hollandite Ir₄KO₈ in I4/m was studied in r2SCAN, where its Drude plasma energy ħΩ_p equals 1.18 eV, its root-mean-square Fermi velocity equals 1.51 ×10⁵ m/s, its ρ·λ equals 56.6 ×10⁻¹⁶ Ω m², its smallest principal plasma frequency equals 0.90 eV, its ωp,max equals 1.60 eV and its ρ × λ (best axis) equals 33.2 ×10⁻¹⁶ Ω m².
CoMg₆O₈V in P4/mmm was studied in HSE06, where its calculated Eg equals 2.3 eV.
Br₄CsNaZn in P2₁/m was studied in r2SCAN+rVV10, where its V/N equals 32 Å³ per atom.
Within r2SCAN+rVV10, C₁₄H₁₀MnN₆O₄ in Cc is found to have an electron effective mass of 10.00 m_e.
Within r2SCAN, AlGeV in P3₂12 is found to have a distance between the nearest vanadium and germanium atoms of 2.59 Å and a distance between the nearest aluminum and germanium atoms of 2.61 Å.
Au₄Ca₂GeZn₃ in P-4m2 was studied in r2SCAN, where its CIE L* equals 89, its CIE 1976 a* coordinate equals -1, its CIE 1976 b* coordinate equals 2 and its C* (CIELAB color) equals 2.
Within r2SCAN+rVV10, GdHgRbTe₃ in Cmcm is found to have a conduction-band density-of-states effective mass of 0.30 m_e, an effective DOS Nc (T = 300 K) of 4.2e+18 per cm³, an energy of the next same-spin conduction band above the lowest conduction band of 0.30 eV, a hole effective mass of 0.47 m_e, a hole density-of-states effective mass of 0.71 m_e and a Nv at 300 K of 1.5e+19 per cm³.
Within r2SCAN, Fr4CuSi2O7 in P-1 is found to have a conduction-band density-of-states effective mass of 14 m_e, an effective DOS Nc (T = 300 K) of 1.3e+21 per cm³, an energy of the next same-spin conduction band above the lowest conduction band of 0.88 eV, a hole effective mass of 50 m_e, a hole density-of-states effective mass of 14 m_e and a Nv at 300 K of 1.4e+21 per cm³.
Cl₅Li₂U in Pmmn was studied in r2SCAN+U shifted to the HSE06 gap, where its photon energy hν at the 1 per micron onset of direct absorption equals 3.08 eV, its calculated onset energy in excess of the band gap Eg equals 0.02 eV, its photon energy hν at the 10 per micron onset of direct absorption equals 3.26 eV, its linear absorption coefficient (direct transitions, 589 nm) equals 0.00 per μm and its ideal solar cell efficiency η (thickness L = 0.5 μm, direct absorption) equals 3.2 %.
Within r2SCAN, LiBH4 in Pnma is found to have a shear modulus of 5.0 GPa, a modulus of elasticity of 13.6 GPa, a Poisson's coefficient ν of 0.35, a theoretical density of 0.70 g/cm³, a bulk modulus of 13.4 GPa and a universal anisotropy index (5G_V/GR + KV/KR − 6) of 5.1. Experiment gives it a density of 0.68 g/cm³ and a bulk modulus of 14.5 GPa.
CsF₆HfTl in P312 was studied in r2SCAN, where its E(VB) − E(VB−1) equals 1.37 eV.
MnPt8Cu2 in C2/m was studied in r2SCAN, where its N_3d(EF) of Mn in states/(eV·Mn atom) equals 0.23, its N_5d(EF) of Pt in states/(eV·Pt atom) equals 0.90 and its N_3d(EF) of Cu in states/(eV·Cu atom) equals 0.29.